Formula, Symmetry, experiment, Functional, Result
SrS4O13, C2/c, -, HSE, high-frequency dielectric constant 2.41; refractive index n 1.55; optical birefringence 0.046; sub-gap reflectivity R 0.047; electronic dipole polarizability 18.6 Å³ per formula unit
magnesium oxide, Pm-3m, "MgO (Fm-3m): refractive index 1.73 (at 589 nm); MgO (rocksalt, Fm-3m): electronic permittivity 2.95 (single crystal, 295 K, infrared reflectance)", r²SCAN, high-frequency dielectric constant 3.40; ionic contribution to the dielectric constant 89.2; refractive index n 1.84; optical birefringence 0.000; sub-gap reflectivity R 0.088; electronic dipole polarizability 1.91 Å³ per formula unit
Ba7Nb3O15, P1, -, r2SCAN and HSE06, high-frequency dielectric constant 3.96; ionic contribution to the dielectric constant 18.9; refractive index n 1.99; optical birefringence 0.088; sub-gap reflectivity R 0.109; electronic dipole polarizability 49.4 Å³ per formula unit
InGa7As8, F-43m, -, r²SCAN, high-frequency dielectric constant 12.0; ionic contribution to the dielectric constant 2.14; refractive index n 3.46; optical birefringence 0.000; sub-gap reflectivity R 0.305; electronic dipole polarizability 70.3 Å³ per formula unit
CaV3O5, P21/m, -, r2SCAN+U and HSE06, high-frequency dielectric constant 5.85; ionic contribution to the dielectric constant 37.7; refractive index n 2.42; optical birefringence 0.495; sub-gap reflectivity R 0.172; electronic dipole polarizability 14.0 Å³ per formula unit
tantala, Cm, "Ta2O5 (phase not stated): electronic permittivity 4.84 (refractive index squared), refractive index 2.24 (single crystal, at 514.5 nm)", HSE, high-frequency dielectric constant 4.48; refractive index n 2.12; optical birefringence 0.177; sub-gap reflectivity R 0.128; electronic dipole polarizability 11.5 Å³ per formula unit
BaSrCoO4, P21/m, -, HSE, high-frequency dielectric constant 3.69; refractive index n 1.92; optical birefringence 0.049; sub-gap reflectivity R 0.099; electronic dipole polarizability 13.2 Å³ per formula unit
orthorhombic bismuth trifluoride, -, "BiF3 (cubic, Fm-3m): refractive index 1.74 (at 589 nm)", r²SCAN, high-frequency dielectric constant 3.43; ionic contribution to the dielectric constant 47.6; refractive index n 1.85; optical birefringence 0.067; sub-gap reflectivity R 0.089; electronic dipole polarizability 5.93 Å³ per formula unit